DFT results

| Crystal | Space group | Case | experiment | Method | Remark | Result |
|---|---|---|---|---|---|---|
| TaVAu10 | Imm2 | - | - | GGA-PBEsol | not the ground state | D_calc 18.23 g/cm^3; mean NN distance 2.787 angstrom; a 8.516 angstrom; lattice constant b 9.574 angstrom; cell parameter along the c axis 4.918 angstrom; average bond length from Ta to its 12 closest atoms 2.858 angstrom |
| Cs₂KMoBrF₅ | I4mm | biaxial ε_∥ = -3%, (001) plane | - | DFT-LDA | - | max. atomic spin moment m_s 2.514 μB |
| wurtzite CdTe | - | (112̄0)-plane biaxial strain: +1.5%, cell clamped out of plane | CdTe (P63mc): band gap 1.47 eV (film, UV-Vis absorption) | HSE06 hybrid DFT | - | calculated smallest direct gap 1.407 eV |
| Y₂C | Cmcm | - | Y2C (R-3m): volume 22.71 Å³/atom (diffraction) | optPBE-vdW | - | mean atomic volume 24 Å3/atom |
| Ca₄GeTe₅ | I4/mmm | - | - | r²SCAN+rVV10 | - | mean atomic volume 31 Å3/atom |
| Ti₂ZnAl₃ | P6₃/mmc | - | - | HSE06 hybrid DFT | - | mean atomic volume 16 Å3/atom |
| YAlO₃ | P3m1 | - | YAlO3 (perovskite, Pnma): formation enthalpy -1813.4 kJ/mol (298 K) | WC | doubtful: it includes the strain energy of another functional's geometry | formation enthalpy -3.1 eV atom⁻¹ |
| Sc₂TeS | R3m | - | - | PET-OMat-S (machine-learned potential) | - | second-order elastic constant C44 58.98 GPa; Poisson's ratio (Voigt–Reuss–Hill average) 0.250; aggregate compressional wave velocity V_P 5.449 km s⁻¹; isotropic aggregate V_S 3.144 km s⁻¹; Debye temperature (elastic) 375.0 K |